A (110) film of MgPd2Cu (about 11 Å thick, with Mn for the outermost Cu) was studied in r2SCAN, where its density of states within about 0.2 eV of the Fermi level equals 0.311 states/eV per atom and its largest spin moment on one atom equals 4.241 μB.
Within PET-OMat-S (machine-learned potential), substitutional Al on the Ge site (Al_Ge) (next to 4 Co, 1 Pd and 4 Pt) in tetragonal PdPtCo2Ge2 (space group P4mm) (1 of 8 replaced) is found to have a substitution energy of -0.45 eV.
Within r2SCAN+rVV10, substitutional Ta on the Pt site (Ta_Pt) in 1T-PtSe2 (space group P-3m1) (1 of 18 replaced) is found to have a density of states within about 0.4 eV of the Fermi level of 0.260 states/eV per atom.
LaRhGa4Si2 (space group P4/mmm) was studied in HISS, where its density of states within about 0.4 eV of the Fermi level equals 0.266 states/eV per atom, its shear modulus (Hill average) equals 40.57 GPa, its Young's modulus (Hill average) equals 108.1 GPa, its elastic constant C11 equals 157.7 GPa, its elastic constant C12 equals 73.14 GPa and its elastic constant C13 equals 85.54 GPa.
Within r2SCAN, Ti6CoS2 (space group P31m) is found to have a density of states within about 0.4 eV of the Fermi level of 0.680 states/eV per atom.
tetragonal Sr2PdAg (space group P4/mmm) was studied in r2SCAN, where its density of states within about 0.2 eV of the Fermi level equals 0.494 states/eV per atom and its mean Fermi velocity equals 5.934 10⁵ m/s.
Nb substituting for V in VSe (space group Cmcm) (1 in 16) was studied in HSE06, where its largest spin moment on one atom equals 2.575 μB.
Within MACE-MPA-0 (machine-learned potential), trigonal Ni2AuInSb (space group P3m1) is found to have a formation energy of -0.17 eV per atom.
A neutral vanadium-on-Ge antisite in cubic V6IrGe (space group Pm-3) (vs. pure elements, 32 atoms/cell) was studied in PET-OMAD-S (machine-learned potential), where its formation energy equals 1.15 eV.
Substitutional Gd on the Sr site (Gd_Sr) in tetragonal SrTiO3 (1 of 8 replaced) was studied in PBEsol, where its calculated widest gap near the Fermi level equals 2.193 eV and its calculated gap between filled and empty levels equals 0.000 eV. Measurements on undoped SrTiO3 (perovskite, I4/mcm) find a band gap of 3.26 eV (single crystal, 3 K, optical absorption).
Within r2SCAN, the neutral Pt vacancy (V_Pt) (next to 6 Al, 2 Pt, 2 Ta and 2 Ti) in orthorhombic TiTaPt2Al4 (space group Pmm2) (periodic cell with 32 atoms) is found to have a density of states within about 0.4 eV of the Fermi level of 0.607 states/eV per atom.
Within optB88-vdW, Mg3Cu8In (space group P3m1) is found to have a density of states within about 0.4 eV of the Fermi level of 0.354 states/eV per atom.
monoclinic Cu6Zn5Ge (space group P2/m) was studied in r2SCAN, where its lattice constant a equals 4.455 Å, its lattice constant b equals 5.342 Å, its lattice constant c equals 6.590 Å, its density equals 8.539 g/cm³, its mean distance to the nearest neighbour equals 2.561 Å and its β of the conventional cell equals 104.5 °.
Within HSE06, substitutional Br on the I site (Br_I) in orthorhombic RbH2SeI (space group Pmma) (1 of 8 replaced) is found to have a calculated widest gap near the Fermi level of 4.497 eV and a calculated gap between filled and empty levels of 4.497 eV.
Within HISS, a (001) film of Ni2PtF8 (about 8 Å thick (on the ordered crystal's own axes), with Cl for the outermost F) is found to have a magnetic moment of 0.36 μB per atom.
Within optB86b-vdW, Bi substituting for S (site 1 of 2) in SnHgS2 (space group P3m1) (1 in 18) (remark: doubtful: it includes the strain energy of another functional's geometry) is found to have a substitution energy of 2.01 eV.